cryolite (sodium aluminum fluoride)
functional: vdW-DF3-opt2
cell volume per atom: 12 Å³/atom
expt.: volume 11.79 Å³/atom (295 K, diffraction)

sodium triborate (P21/c)
functional: optB88-vdW
cell volume per atom: 11 Å³/atom
expt.: volume 11.12 Å³/atom (diffraction)

zircon-type scandium phosphate
functional: optB86b-vdW
cell volume per atom: 11 Å³/atom
expt.: volume 10.43 Å³/atom (diffraction)

BaCuSeF (P4/nmm)
functional: B3LYP
cell volume per atom: 22 Å³/atom

YFe3 (R-3m)
functional: vdW-DF3-opt2
cell volume per atom: 15 Å³/atom

PbCuAsS3 (Pmn21)
functional: DFT (r2SCAN)
cell volume per atom: 23 Å³/atom
expt.: volume 22.44 Å³/atom (diffraction)

silver iodate (Pca21)
functional: r2SCAN+rVV10
cell volume per atom: 15 Å³/atom
expt.: volume 15.94 Å³/atom (diffraction)

zinc arsenide (P42/nmc)
functional: LAK
cell volume per atom: 21 Å³/atom
expt.: volume 20.33 Å³/atom (diffraction)

cesium hexafluorohafnate (P-3m1)
functional: revTPSS
cell volume per atom: 21 Å³/atom
expt.: volume 19.65 Å³/atom (diffraction)

alpha-hafnium
functional: DFT (PBEsol)
cell volume per atom: 22 Å³/atom
expt.: volume 22.35 Å³/atom (diffraction)

KI (Fm-3m)
functional: B3LYP
cell volume per atom: 48 Å³/atom
expt.: volume 43.78 Å³/atom (diffraction)

Heusler Ni2HfAl
functional: r2SCAN0
cell volume per atom: 14 Å³/atom